When LuCuO3 (Pnma) is calculated with r2SCAN meta-GGA, the wavenumber shift per unit pressure of the highest-lying mode is 5.1 cm-1/GPa, the −d ln ω_max/d ln V is 1.12, the minimum Grüneisen coefficient of vibrational modes with wavenumbers of at least 50 cm-1 is -0.28 and the bulk modulus (K) is 143 GPa.
When CaCrO4 (I41/amd) is measured, the bulk modulus is 103.7 GPa. We ran r2SCAN meta-GGA on zircon-type CaCrO4 and found that its wavenumber shift per unit pressure of the highest-lying mode is 5.4 cm-1/GPa, its −d ln ω_max/d ln V is 0.45, its minimum Grüneisen coefficient of vibrational modes with wavenumbers of at least 50 cm-1 is -13.3 and its bulk modulus (K) is 78 GPa.
We ran r²SCAN+rVV10 on MnGeOSe (P4/nmm) and found that its wavenumber shift per unit pressure of the highest-lying mode is 3.0 cm-1/GPa, its −d ln ω_max/d ln V is 0.17, its minimum Grüneisen coefficient of vibrational modes with wavenumbers of at least 50 cm-1 is -1.5 and its bulk modulus (K) is 46 GPa.
We ran r2SCAN meta-GGA on Sr6ScAl(BO3)6 (R-3) and found that its wavenumber shift per unit pressure of the highest-lying mode is 5.9 cm-1/GPa, its −d ln ω_max/d ln V is 0.43, its minimum Grüneisen coefficient of vibrational modes with wavenumbers of at least 50 cm-1 is -0.07 and its bulk modulus (K) is 98 GPa.
When BaTb2PdO5 (P4/mbm) is calculated with r2SCAN meta-GGA, the wavenumber shift per unit pressure of the highest-lying mode is 5.9 cm-1/GPa, the −d ln ω_max/d ln V is 1.22, the minimum Grüneisen coefficient of vibrational modes with wavenumbers of at least 50 cm-1 is 0.72 and the bulk modulus (K) is 148 GPa.
We ran r2SCAN meta-GGA on BaIr2P2 (I4/mmm) and found that its wavenumber shift per unit pressure of the highest-lying mode is 2.8 cm-1/GPa, its −d ln ω_max/d ln V is 0.66, its minimum Grüneisen coefficient of vibrational modes with wavenumbers of at least 50 cm-1 is 0.66 and its bulk modulus (K) is 102 GPa.
When BaRuIrO6 (P312) is calculated with r2SCAN meta-GGA, the wavenumber shift per unit pressure of the highest-lying mode is 4.7 cm-1/GPa, the −d ln ω_max/d ln V is 0.61, the minimum Grüneisen coefficient of vibrational modes with wavenumbers of at least 50 cm-1 is -0.17 and the bulk modulus (K) is 85 GPa.
When stannite Cu2CdGeS4 is calculated with r2SCAN meta-GGA, the wavenumber shift per unit pressure of the highest-lying mode is 7.3 cm-1/GPa, the −d ln ω_max/d ln V is 1.51, the minimum Grüneisen coefficient of vibrational modes with wavenumbers of at least 50 cm-1 is -1.6 and the bulk modulus (K) is 77 GPa.
We ran r2SCAN meta-GGA on NiPd3Si4 (P21/m) and found that its wavenumber shift per unit pressure of the highest-lying mode is 3.7 cm-1/GPa, its −d ln ω_max/d ln V is 1.49, its minimum Grüneisen coefficient of vibrational modes with wavenumbers of at least 50 cm-1 is 1.3 and its bulk modulus (K) is 166 GPa.
Experimentally, ZnSe (F-43m) has a bulk modulus of 59 GPa (polycrystal, 298 K). We ran r2SCAN meta-GGA on sphalerite ZnSe and found that its wavenumber shift per unit pressure of the highest-lying mode is 5.5 cm-1/GPa, its −d ln ω_max/d ln V is 1.75, its minimum Grüneisen coefficient of vibrational modes with wavenumbers of at least 50 cm-1 is 1.75 and its bulk modulus (K) is 65 GPa.
Measurements on FeBO3 (R-3c) find a bulk modulus of 223.5 GPa (trigonal, 298 K, adiabatic, Hill average of single-crystal stiffnesses, Brillouin scattering). When calcite-type FeBO3 (R-3c) is calculated with r²SCAN+U, the wavenumber shift per unit pressure of the highest-lying mode is 4.2 cm-1/GPa, the −d ln ω_max/d ln V is 0.66, the minimum Grüneisen coefficient of vibrational modes with wavenumbers of at least 50 cm-1 is -0.19 and the bulk modulus (K) is 190 GPa.
When perovskite LaRhO3 is calculated with r2SCAN meta-GGA, the wavenumber shift per unit pressure of the highest-lying mode is 6.7 cm-1/GPa, the −d ln ω_max/d ln V is 2.11, the minimum Grüneisen coefficient of vibrational modes with wavenumbers of at least 50 cm-1 is -0.91 and the bulk modulus (K) is 191 GPa.
When ordered Mg0.75Zn0.25O (Cmmm) is calculated with r2SCAN meta-GGA, the wavenumber shift per unit pressure of the highest-lying mode is 4.0 cm-1/GPa, the −d ln ω_max/d ln V is 1.21, the minimum Grüneisen coefficient of vibrational modes with wavenumbers of at least 50 cm-1 is 0.94 and the bulk modulus (K) is 173 GPa.
When MgIn (P4/mmm) is calculated with r2SCAN meta-GGA, the wavenumber shift per unit pressure of the highest-lying mode is 8.2 cm-1/GPa, the −d ln ω_max/d ln V is 1.93, the minimum Grüneisen coefficient of vibrational modes with wavenumbers of at least 50 cm-1 is 1.9 and the bulk modulus (K) is 47 GPa.
We ran r2SCAN meta-GGA on Ti6O (P-31c) and found that its wavenumber shift per unit pressure of the highest-lying mode is 5.7 cm-1/GPa, its −d ln ω_max/d ln V is 1.57, its minimum Grüneisen coefficient of vibrational modes with wavenumbers of at least 50 cm-1 is 0.0 and its bulk modulus (K) is 141 GPa.
Experimentally, ZnF2 (P42/mnm) has a bulk modulus of 105 GPa. When rutile ZnF2 (P42/mnm) is calculated with r2SCAN meta-GGA, the wavenumber shift per unit pressure of the highest-lying mode is 7.3 cm-1/GPa, the −d ln ω_max/d ln V is 1.63, the minimum Grüneisen coefficient of vibrational modes with wavenumbers of at least 50 cm-1 is -15.4 and the bulk modulus (K) is 116 GPa.
We ran r2SCAN meta-GGA on SrNiSi3 (I4mm) and found that its wavenumber shift per unit pressure of the highest-lying mode is 5.4 cm-1/GPa, its −d ln ω_max/d ln V is 1.46, its minimum Grüneisen coefficient of vibrational modes with wavenumbers of at least 50 cm-1 is 1.0 and its bulk modulus (K) is 97 GPa.
In experiments on NiSi (Pnma), the bulk modulus is 165 GPa (powder, 300 K, synchrotron X-ray diffraction in a diamond anvil cell). When orthorhombic NiSi (Pnma) is calculated with r2SCAN meta-GGA, the wavenumber shift per unit pressure of the highest-lying mode is 3.3 cm-1/GPa, the −d ln ω_max/d ln V is 1.43, the minimum Grüneisen coefficient of vibrational modes with wavenumbers of at least 50 cm-1 is 1.12 and the bulk modulus (K) is 178 GPa.
When YMnSi (P4/nmm) is calculated with r2SCAN meta-GGA, the wavenumber shift per unit pressure of the highest-lying mode is 5.5 cm-1/GPa, the −d ln ω_max/d ln V is 1.54, the minimum Grüneisen coefficient of vibrational modes with wavenumbers of at least 50 cm-1 is 0.7 and the bulk modulus (K) is 85 GPa.
We ran r2SCAN meta-GGA on BaHf(BO3)2 (R-3c) and found that its wavenumber shift per unit pressure of the highest-lying mode is 7.2 cm-1/GPa, its −d ln ω_max/d ln V is 0.50, its minimum Grüneisen coefficient of vibrational modes with wavenumbers of at least 50 cm-1 is -3.3 and its bulk modulus (K) is 88 GPa.
When BeCdSn2As4 (I-42m) is calculated with r²SCAN+rVV10, the wavenumber shift per unit pressure of the highest-lying mode is 13.8 cm-1/GPa, the −d ln ω_max/d ln V is 1.81, the minimum Grüneisen coefficient of vibrational modes with wavenumbers of at least 50 cm-1 is -1.5 and the bulk modulus (K) is 64 GPa.
When BiV3O9 (C2221) is calculated with r2SCAN meta-GGA, the wavenumber shift per unit pressure of the highest-lying mode is 3.5 cm-1/GPa, the −d ln ω_max/d ln V is 0.13 and the bulk modulus (K) is 38 GPa.
We ran r2SCAN meta-GGA on Heusler Co2MnGa and found that its wavenumber shift per unit pressure of the highest-lying mode is 2.5 cm-1/GPa, its −d ln ω_max/d ln V is 1.67, its minimum Grüneisen coefficient of vibrational modes with wavenumbers of at least 50 cm-1 is 1.67 and its bulk modulus (K) is 188 GPa.
When Ba3Cu3Sc4O12 (I4/mcm) is calculated with r2SCAN meta-GGA, the wavenumber shift per unit pressure of the highest-lying mode is 7.6 cm-1/GPa, the −d ln ω_max/d ln V is 1.47, the minimum Grüneisen coefficient of vibrational modes with wavenumbers of at least 50 cm-1 is -0.2 and the bulk modulus (K) is 134 GPa.